Calculated properties

formula & space group & system & method & elastic stiffness constant C44 [GPa] & isotropic Poisson ratio (VRH) & polycrystalline longitudinal sound velocity [km/s] & polycrystalline transverse sound velocity [km/s] & Debye temperature from elastic constants [K] & experiment \\
\hline
hafnium mononitride & Fm3̄m & on the lattice of InN & DFT-PBEsol & 108.0 & 0.219 & 5.228 & 3.137 & 444.3 & unstrained HfN (B1, Fm-3m): Debye temperature = 421 K (calorimetric, computed per mole of metal atoms only, low-temperature specific heat); unstrained HfN (Fm-3m): C44 = 150 GPa (295 K, neutron scattering), Poisson's ratio = 0.28 (sound velocity) \\